Calculated properties

Formula, Space group, System, experimental value, Method, Remark, Result
cubic cadmium selenide, F-43m, -, "band gap 1.7 eV (sphalerite, 300 K, direct)", DFT-PBE, -, calculated direct band gap 0.623 eV
ordered Ga0.6Al0.4Sb, -, "(11-20)-cut slab, thickness ≈ 9 Å, indexed as {110} in the underlying cubic cell, P substituted for the outermost Sb", -, DFT-PBE, -, calculated Eg 0.49 eV
(100) orthorhombic Si4 Ta1 W1 surface, Cmmm, 6.9 Å thick layer, -, DFT-PBEsol, -, electronic density of states near the Fermi level (within about 0.2 eV) 0.720 states/eV per atom
monoclinic Ni1 O3 P1, C2/m, -, -, HSEsol, not the ground state, net magnetization 0.40 μB/atom
trigonal ordered Sn0.5Ge0.25Si0.25, P3m1, "neutral antisite Sn on the Ge sublattice (next to 1 Si and 3 Sn), 32-atom cell, μi = μi(pure element)", -, PET-OMat-S (machine-learned potential), -, E_form 0.27 eV
rock-salt SnSe, Fm-3m, "(110) surface, 8.4 Å film", "SnSe (orthorhombic (GeS-type, Pnma)): electron affinity 4.03 eV ((100) face, photoemission plus optical absorption)", DFT-PBEsol, -, conduction band minimum below the vacuum level 3.92 eV
wurtzite BP, P63mc, "(10-10) surface, 13.8 Å film", -, DFT (r2SCAN), -, E_vac − E_VBM 5.08 eV
Nb2 Pd1 S6, -, 2D sheet, -, DFT-PBEsol, -, WF 5.60 eV
(100) monoclinic Pt1 Zn1 Zr4 surface, C2/m, 21.4 Å thick layer, -, DFT (LDA), -, mean distance to the closest neighbouring atom 2.803 Å; vertical distance between the film's topmost and bottommost nuclei 19.46 Å; shortest interatomic contact 2.703 Å
InAl3P4, P3m1, -, -, PET-OMAD-S (machine-learned potential), -, atomic volume 21.6 A^3/atom
rhombohedral alumina (Al2O3), R3m, "(11-20)-oriented surface, 7.5 Å thick layer", Al2O3 (phase not stated): electron affinity 1 eV, DFT (LDA), -, conduction band minimum below the vacuum level 3.67 eV
orthorhombic ordered GeS0.5Se0.5, Pmc21, "2D sheet, 1 monolayer", -, rev-vdW-DF2, -, mean distance to the closest neighbouring atom 2.468 Å; geometric thickness (center to center of the outermost atoms) 2.503 Å; a 3.830 Å; b 4.289 Å